{"compound": "Th5PSe4(001)", "space_group": "I4/mmm, tetragonal", "method": "RPBE", "ΔE_N (RPBE) [eV]": -0.82}
{"compound": "TmIr2", "space_group": "Fd-3m, cubic", "method": "DFT (r2SCAN)", "modulus of rigidity [GPa]": 97, "elastic modulus (E) [GPa]": 254}
{"compound": "Nb2Te2S", "space_group": "P21/m", "system": "(10-1) surface", "method": "RPBE", "ΔE_H (RPBE) [eV]": 0.47}
{"compound": "Sr2MgCu2", "space_group": "Immm, orthorhombic", "method": "r2SCAN+rVV10", "E_f [eV atom⁻¹]": 0.0}
{"compound": "SiAs4Se8", "space_group": "C2", "system": "(001) surface, against: water", "method": "HSE06, as a correction to r2SCAN+rVV10", "IP_HSE06 [eV]": 5.76, "depth of the HSE06 conduction band minimum below the vacuum level [eV]": 4.11}
{"compound": "Ag2CdSiSe2S2", "space_group": "Pc, monoclinic", "method": "hybrid DFT (HSE06)", "net spin moment [Bohr magnetons per atom]": 0.0}
{"compound": "Ti3Ta2MoB4", "space_group": "Amm2, orthorhombic", "method": "DFT (r2SCAN)", "V/N [Å³ per atom]": 12}
{"compound": "Bi3SbSe6", "space_group": "P21/m", "method": "r2SCAN+D4", "E_f [eV atom⁻¹]": -0.4}
{"compound": "Bi2O2Te", "space_group": "I4/mmm", "system": "P on O's site", "method": "the study of a defect (r2SCAN, against HSE06's band edges)", "energy of formation of the defect with the Fermi energy at the gap centre, in the growth limit that favours it [eV]": 6.75}
{"compound": "Zn2NCl", "space_group": "Pna21, orthorhombic", "method": "DFT (r2SCAN)", "calculated band gap [eV]": 2.6, "experiment": "band gap 3.21 eV"}
{"compound": "luzonite-type In0.75Ga0.25As", "space_group": "P-43m, cubic", "system": "start: HSE06", "method": "G0W0@HSE06", "minimum direct energy gap E_g from HSE06-based G₀W₀ [eV]": 0.69, "G0W0 offset of the lowest direct gap above the band gap (HSE06 starting point) [eV]": 0.00, "experiment": "In0.75Ga0.25As (alloy, F-43m): band gap 0.57 eV (13 K, photoluminescence)"}
{"compound": "CaTi3O7", "space_group": "Pnma, orthorhombic", "method": "hybrid DFT (HSE06)", "calculated smallest direct band-gap energy E_g,dir [eV]": 4.84, "density [g/cm^3]": 3.26, "E_hull (compound itself excluded from the hull) [meV atom⁻¹]": 70}
{"compound": "Gd(OH)2Cl", "space_group": "P21/m", "method": "r2SCAN+U ΔSCF, scaled to measurement", "first 4f-to-5d absorption energy E_abs of Ce(III) [eV]": 3.97, "emission energy E_em of the 5d → 4f transition of Ce³⁺ [eV]": 3.36}
{"compound": "Ga2Al4O9", "space_group": "P-3c1, trigonal", "method": "the study of doping limits (r2SCAN, against HSE06's band edges)", "n-type doping limit below the CBM [eV]": 1.42, "E_pin(p-type) − E_VBM [eV]": 1.05}
{"compound": "Hf2CuAl3", "space_group": "R-3m", "system": "(11-23) surface", "method": "DFT (r2SCAN)", "work function φ [eV]": 4.1}
{"compound": "NaCuZnGa3", "space_group": "C2/m, monoclinic", "method": "DFT (r2SCAN)", "B_0 [GPa]": 61}
{"compound": "Sc4CN", "space_group": "P2/m, monoclinic", "method": "DFT (r2SCAN)", "modulus of rigidity [GPa]": 46, "elastic modulus (E) [GPa]": 118}
{"compound": "Cu24Ti4Mo3ReSe32", "space_group": "I-42m, tetragonal", "method": "DFT (r2SCAN)", "modulus of rigidity [GPa]": 23, "elastic modulus (E) [GPa]": 56}
{"compound": "CaCu9Si2(210)", "space_group": "I41/amd, tetragonal", "method": "DFT (r2SCAN)", "surface energy γ [J/m²]": 1.4}
{"compound": "Pr7ZrNi8Bi8", "space_group": "F-43m, cubic", "method": "hybrid DFT (HSE06)", "V/N [Å³ per atom]": 24}
{"compound": "Zr8F", "space_group": "P-3m1, trigonal", "system": "without spin polarization", "method": "DFT (r2SCAN)", "V/N [Å³ per atom]": 21}
{"compound": "Be8Cd8Si16BiAs31", "space_group": "P1", "system": "(010) surface", "method": "DFT (r2SCAN)", "remark": "may be polar", "surface energy γ [J/m²]": 0.8}
{"compound": "YCuSn2", "space_group": "P4/nmm, tetragonal", "method": "DFT (r2SCAN)", "modulus of rigidity [GPa]": 38, "elastic modulus (E) [GPa]": 96}
{"compound": "Ti3CrCo2", "space_group": "Cmmm, orthorhombic", "method": "DFT (r2SCAN)", "V/N [Å³ per atom]": 14}
{"compound": "CuHg2BSe4", "space_group": "I-4, tetragonal", "system": "interstitial Mg (Mg_i)", "method": "a hydrogen-like model (on r2SCAN's band mass)", "remark": "a hydrogen-like estimate", "E_C − E_D (HSE06) [eV]": 0.00, "deepest defect energy level above the VBM or below the CBM, whichever is closer (DFT-HSE06) [eV]": 0.01}
{"compound": "Hg2CdTe2Se", "space_group": "Cmc21", "system": "(100) surface", "method": "r2SCAN+rVV10", "semi-local DFT electron affinity (EA) [eV]": 5.05, "ionization potential (semilocal DFT) [eV]": 5.18}
{"compound": "Zr6FeTe2", "space_group": "P-62m", "system": "(10-10) surface", "method": "DFT (r2SCAN)", "surface energy γ [J/m²]": 1.1}
{"compound": "ordered W0.4Mo0.6(116)", "space_group": "I4/mmm, tetragonal", "method": "DFT (r2SCAN)", "surface energy γ [J/m²]": 3.5}
{"compound": "Mg2In4Sn2As8H", "space_group": "Cm", "system": "no spin", "method": "DFT (r2SCAN)", "E_f [eV atom⁻¹]": -0.3}
{"compound": "Zr2TiC3", "space_group": "P-3m1", "system": "dilute Sn solute", "method": "DFT (r2SCAN)", "solution energy of Sn [eV]": 3.68, "ΔH_sol(Sn) at saturation [eV]": 3.68, "change in crystal volume on incorporating a single tin impurity [Å^3]": 6.5}
{"compound": "LaCrSb3 (lanthanum chromium triantimonide)", "space_group": "Pbcm, orthorhombic", "method": "r2SCAN+rVV10", "B_0 [GPa]": 67, "experiment": "bulk modulus 79.8 GPa (orthorhombic Pbcm, 300 K, synchrotron powder XRD in diamond anvil cell)"}
{"compound": "CsTmCdTe3", "space_group": "Cmcm", "method": "hybrid DFT (HSE06)", "remark": "4f moments left out", "net spin moment [Bohr magnetons per atom]": 0.0}